DFT results

| Compound | Space group | System | observed | Method | Theoretical largest spacing between adjacent energy levels near the Fermi level [eV] | Theoretical HOMO-LUMO energy gap ΔE$_{HL}$ [eV] |
|---|---|---|---|---|---|---|
| galena (PbS) | Fm-3m | Mg substituting for Pb, 3.7% Mg | undoped PbS (Fm-3m): band gap 0.41 eV (direct) | WC | 0.369 | 0.369 |
| NaIn$_{2}$GaF$_{6}$ | Fm$\bar{3}$m | neutral antisite indium on the gallium sublattice, simulation box of 40 atoms | - | r²SCANh | 3.833 | 3.833 |
| CdZn$_{3}$O$_{4}$ | Pmn2$_{1}$ | magnesium on the cadmium site, 1 of 4 replaced | CdZn3O4 (alloy, P63mc): band gap 2.46 eV (film, near-band-edge luminescence) | HSEsol | 2.181 | 2.181 |
| orthorhombic BaTiO$_{3}$ | - | yttrium on the barium site, 1 of 8 replaced | undoped BaTiO3 (P4mm): band gap 3.55 eV (polycrystal, optical band gap) | HSE | 3.573 | 0.000 |